{"formula": "BaSrAl4O8", "sg": "P1", "xc": "rigid-ion Morse (force field)", "shear modulus (Hill average) [GPa]": 35.63, "Young's modulus (Hill average) [GPa]": 90.69, "highest zone-centre vibration of the computed cell [cm⁻¹]": 877.9, "Poisson's ratio (Hill average)": 0.273, "longitudinal speed of sound in a polycrystal [km/s]": 5.381, "transverse speed of sound in a polycrystal [km/s]": 3.009}
{"formula": "Mg2ZnCdSe4", "sg": "I-4", "xc": "vdW-DF-C09", "volume [Å³/atom]": 26.4}
{"formula": "KRbS", "sg": "P4_2/mmc", "xc": "r2SCAN+rVV10", "mean electron mass [m_e]": 0.36}
{"formula": "Rb2Sb2STe3", "sg": "P1", "xc": "DD-PBE0", "calculated band gap [eV]": 1.98}
{"formula": "Cs2HOCl", "sg": "P2_1/m", "xc": "r2SCAN", "energy of formation [eV/atom]": -1.74}
{"formula": "LaScIn2O6", "sg": "R-3", "xc": "r2SCAN", "lowest optical phonon at the zone centre (negative if imaginary) [cm⁻¹]": 104.8, "mean electronic relative permittivity": 3.880, "long-wavelength refractive index (mean over directions)": 1.970, "birefringence (extraordinary less ordinary index)": -0.079}
{"formula": "zircon-type ZrSiO4", "case": "(110) in-plane biaxial strain of +2%", "xc": "PET-OMat-S+D3(BJ) (machine-learned potential)", "energy relative to the unstrained cell [meV/atom]": 8.189, "mean in-plane stress, positive in tension [GPa]": 5.863}
{"formula": "WC-type ZrSe", "sg": "P-6m2", "xc": "HISS", "lowest optical phonon at the zone centre (negative if imaginary) [cm⁻¹]": 244.8}
{"formula": "HfSeTe", "sg": "F-43m", "xc": "LAK", "remark": "doubtful: the gap is so narrow that the bands may be crossed or inverted", "calculated smallest direct gap [eV]": 0.140}
{"formula": "Ga2S2Se", "sg": "Cc", "case": "-3% (001) biaxial strain, out-of-plane dimension fixed", "xc": "r2SCAN", "lowest optical phonon at the zone centre (negative if imaginary) [cm⁻¹]": 64.79}
{"formula": "CaZn2GaAl", "sg": "I-4m2", "xc": "r2SCAN+SOC", "density of states within about 0.2 eV of the Fermi level [states/eV per atom]": 0.324}
{"formula": "TiPt2Cu", "sg": "I4/mmm", "xc": "PET-OMAD-S (machine-learned potential)", "remark": "without LO-TO splitting", "top optical phonon [cm-1]": 237}
{"formula": "n = 3 Ruddlesden–Popper Sr4Ti3O10", "case": "(110) in-plane biaxial strain of +1.6%", "lab value": "Sr4Ti3O10 (I4/mmm): band gap = 3.39 eV (film, 49.3 nm, in the basal plane, ellipsometry and reflectivity)", "xc": "revM06", "calculated band gap [eV]": 5.33}
{"formula": "RbLiS", "sg": "P4/nmm", "xc": "PET-OMAD-S (machine-learned potential)", "elastic constant C44 [GPa]": 13.78, "Poisson's ratio (Hill average)": 0.227, "longitudinal speed of sound in a polycrystal [km/s]": 4.056, "transverse speed of sound in a polycrystal [km/s]": 2.412, "elastic Debye temperature [K]": 280.1}
{"formula": "YCoSi", "sg": "P4/nmm", "xc": "PET-OMat-S (machine-learned potential)", "elastic constant C44 [GPa]": 58.24, "Poisson's ratio (Hill average)": 0.242, "longitudinal speed of sound in a polycrystal [km/s]": 5.416, "transverse speed of sound in a polycrystal [km/s]": 3.159, "elastic Debye temperature [K]": 402.6}
{"formula": "hexagonal close-packed Ti", "case": "-2.4% strain applied along the [1-100] axis", "lab value": "unstrained Ti (P63/mmc): volume = 17.66 Å³/atom (diffraction)", "xc": "PBEsol", "volume [Å³/atom]": 16.6}